Simulation summary

| crystal | space group | case | theory | remark | highest-frequency Γ mode without LO–TO splitting [1/cm] | measured |
|---|---|---|---|---|---|---|
| Sr2LuAsO6 | C2/m | - | r2SCAN | without LO-TO splitting | 794 | - |
| K2MgSiS4 | I-42m | - | r2SCAN+D3(BJ)-ATM | without LO-TO splitting | 516 | - |
| MgAgBr3 | R-3 | - | r2SCAN | without LO-TO splitting | 260 | - |
| SrCaZnAs2 | Cmc2_1 | - | HSE06 | without LO-TO splitting | 255 | - |
| Ag2Ga2S3Te | P3m1 | at a pressure of 1 GPa | rVV10 | without LO-TO splitting | 238 | - |
| WGe2 | I4/mmm | -1% equibiaxial strain in (001) | SevenNet-l3i5 (machine-learned potential) | without LO-TO splitting | 266 | - |
| KRb2BP2 | I4/mmm | - | r2SCAN | without LO-TO splitting | 1146 | - |
| Au2CdSnTe4 | I-42m | - | PBEsol | without LO-TO splitting | 170 | - |
| Ba2CdWO6 | I4/m | - | HSE06 | without LO-TO splitting | 848 | Ba2CdWO6 (Fm-3m): highest zone-centre phonon 845 cm⁻¹ (powder, Raman) |
| In2SiO | I-42d | - | PBEsol | without LO-TO splitting | 356 | - |
| Rb2PoCl6 | Fm-3m | - | PBEsol | without LO-TO splitting | 290 | - |
| 1T-NbTe2 | P-3m1 | -1% [1-100] uniaxial strain | rVV10 | without LO-TO splitting | 246 | unstrained NbTe2 (monoclinic distorted 1T, C2/m): highest zone-centre phonon 254.1 cm⁻¹ (Raman spectroscopy) |